compound	space group	case	functional	remark	result	measured
Cs$_{4}$RhO$_{4}$	C2/m	-	DFT (PBEsol)	-	ΔE$_{f}$ -1.19 eV/atom	-
Ba2SrHf3O9	P4/mmm	at 4.5 GPa	r2SCAN meta-GGA	-	a-axis lattice constant 4.111 Å; lattice parameter c 12.33 Å; calculated density 8.300 g/cm³; average nearest-neighbor distance 2.218 Å; shortest center-to-vertex distance in the Hf coordination polyhedron 2.022 Å; longest center-to-vertex distance in the Hf coordination polyhedron 2.076 Å	-
Ge$_{3}$SnSe$_{2}$Te$_{2}$	P4mm	-0.8% [110] uniaxial strain	DFT (PBEsol)	-	strain energy 0.890 meV atom⁻¹; uniaxial stress (+ tensile, − compressive) -1.336 GPa	-
GeClI	Pnma	-	GW (G0W0 from PBE)	-	calculated energy band gap 3.56 eV	-
PbSnSeTe	P6$_{3}$mc	-	vdW-DF	-	calculated minimum direct energy gap 0.786 eV	-
BaSrAu$_{3}$Ge$_{4}$As	Pmm2	-	r2SCAN+SOC	-	ΔE$_{f}$ -0.49 eV/atom	-
Ti$_{2}$MoAl	P4/mmm	-	r2SCAN meta-GGA	-	bulk modulus B$_{0}$ 145 GPa	-
Zr3Nb3N4O6	Amm2	-	SevenNet-0 (machine-learned potential)	-	ΔE$_{f}$ -2.14 eV/atom	-
Zn$_{3}$PrBi$_{2}$	P$\bar{3}$m1	(0001) biaxial strain, ε$_{∥}$ = +3.6%, ε$_{⊥}$ = 0	DFT (PBEsol)	-	magnetic moment 0.42 μ_B/atom	-
cubic potassium niobium oxide	-	+1% strain along the [001] axis, no transverse cell relaxation	HSE06+BSE	-	power reflection coefficient at 589 nm 20.63 %; index of refraction at 589 nm 2.664	unstrained KNbO3 (Amm2): refractive index 2.3
UGeS	I4/mmm	-	HSE06 hybrid DFT	-	magnetic moment 0.66 μ_B/atom	-
Mg$_{7}$MnO$_{8}$	P4/mmm	+0.5% [110] uniaxial strain	HSE06 hybrid DFT	-	power reflection coefficient at 589 nm 6.156 %; index of refraction at 589 nm 1.660; extinction coefficient κ (λ = 589 nm) 0.000; index of refraction at 193 nm 1.876; extinction coefficient κ (λ = 193 nm) 0.038	-
cubic perovskite strontium ferrate(IV)	Pm$\bar{3}$m	-	r2SCAN+SOC	-	magnetic moment 0.79 μ_B/atom	saturation moment per atom 0.7 μB (in a saturating field, 4 K, pulsed-field magnetization along [111])
Rb$_{4}$OsO$_{4}$	C2/m	-	DFT (PBEsol)	-	largest atomic spin magnetic moment 0.765 μ_B	-
Cd$_{3}$Be$_{2}$Se$_{4}$Te	R3m	-	optB88-vdW	doubtful: the gap is so narrow that the bands may be crossed or inverted	calculated energy band gap 0.07 eV	-
Ta$_{7}$Co$_{6}$ mu phase	-	-1% equibiaxial strain in (0001)	PBEsol+DMFT	-	calculated energy band gap 0.00 eV	-